Simulation summary

HSE06 predicts that As7K3 in R3 has a calculated least direct gap of 2.11 eV.
As measured, Al2MgS4 (Pnma) has an optical gap of 4.33 eV (at 13 K, by optical absorption, on a single crystal). PBE predicts that Al2MgS4 in I-42m has a calculated least direct gap of 3.05 eV.
HSE06 gives BLi2S4Y in I-42m a calculated least direct gap of 2.43 eV.
r²SCAN+U gives Cr2CsF11 in I222 a calculated least direct gap of 1.03 eV.